DFT results

crystal  symmetry  system  theory  ΔH_f [eV atom⁻¹]  measured
tetragonal zinc arsenide (Zn₃As₂)  P-4m2  ISPIN = 1  HSE  -0.18  Zn3As2 (I41/acd): formation enthalpy = -136.4 kJ/mol (emf of a molten-salt cell)
orthorhombic Rb₃Al₂P₃O₁₂  Cmc2₁  -  r²SCAN  -2.72  -